Within CHGNet 0.3.0+D3(BJ) (machine-learned potential), WSSe (P-3m1) is found to have a cell volume per atom of 18.7 Å^3/atom. Within MACE-MPA-0 (machine-learned potential), In3GaN4 (P-43m) is found to have a cell volume per atom of 14.9 Å^3/atom. TaTi2SnSe8 (P2/m) (at 1 GPa) was studied in r2SCAN+D3(BJ), where its cell volume per atom equals 22.8 Å^3/atom. Within DFT-PBEsol, LaTa3O9 (C2/m) (-1% uniaxial strain along [010]) is found to have a cell volume per atom of 14.0 Å^3/atom. Measurements on unstrained LaTa3O9 (Pnma) find a volume of 12.11 Å³/atom (diffraction).